Compound, Symmetry, Case, Theory, Remark, net spin moment [μB per atom], measured
LaCoBi2, P4/nmm, -, DFT (r2SCAN), -, 0.36, -
B19 TiAu martensite, -, -, hybrid DFT (HSE06), -, 0.67, -
HfTaMn₂, No. 123, -, SCAN, -, 0.11, -
Mo4Fe, I4/m, -, rMS-RPBEl, -, 0.47, -
CrSCl, -, "isolated sheet, bilayer, 180° twist, Cl on top of Cr", r2SCAN+rVV10+SOC, -, 1.00, -
Ti₄CrWAl₂Ga₂, No. 10, periodic 2/2 multilayer, DFT (LDA), -, 0.23, -
CsGdSeS, No. 10, periodic 1/1 multilayer, DFT (r2SCAN), -, 1.75, -
UPS, P4/nmm, -, DFT (PBEsol), -, 0.67, "saturation moment per atom 0.3433 μB (single crystal, 20 K, vibrating-sample magnetometry)"
NiPtAu₂Ag₄, No. 7, periodic 2/2 multilayer, DFT (r2SCAN), -, 0.11, -
HfFeIr₂Co₂AlGa, No. 115, periodic 1/1 multilayer, HSEsol, -, 0.75, -
TaNbCo₃Ru, No. 10, periodic 1/1 multilayer, DFT (r2SCAN), doubtful, 0.81, -
VTe₂, No. 164, -, r2SCAN+rVV10, -, 0.43, -
Heusler MnCo₂Si, -, -, PBEsol+SOC, -, 1.25, "saturation moment per atom 1.25 μB (Heusler L2_1, low temperature magnetometry)"
Zr₂Fe₇, No. 12, -, DFT (r2SCAN), -, 1.66, -
Ti2GaZn3, R-3m, -, DFT (PBEsol), -, 0.00, -
SrCo₂Ga, No. 59, -, DFT (r2SCAN), -, 0.68, -
Yb₂Eu₂Bi₂O, No. 139, periodic 1/1 multilayer, DFT (PBEsol), 4f moments left out, 2.00, -
Ti₂FeCoNi₂GaAl, No. 25, periodic 1/1 multilayer, MS0, -, 0.38, -
Mo₃MnSn₂C₂, No. 156, -, DFT (PBEsol), -, 0.13, -
TiMnCoGa, F-43m, -, DFT (r2SCAN), doubtful, 0.93, -
Co₄Ag₂AlSn, No. 123, periodic 1/1 multilayer, DFT (PBEsol), -, 0.48, -
MoPt₃, No. 221, -, vdW-DF-cx, "doubtful: the run may have ended in a false, metastable or unconverged electronic or spin state", 0.00, -
WCo₄Pt, No. 216, -, r2SCAN+rVV10, -, 1.05, -
CaCoAuGe2, I-4m2, -, HSEsol, -, 0.39, -